Calculated properties

In experiments on ZrSiO4 (I41/amd) at ambient pressure, the volume is 10.91 Å³/atom (diffraction). ZrSiO4 (R-3m) (at 2 GPa) was studied in DFT (PBE), where its volume per atom equals 22 Å3/atom.

ScAl3O6 (R32) (R32 order with 50% unlike pairs) was studied in SevenNet-0 (machine-learned potential), where its volume per atom equals 10 Å3/atom.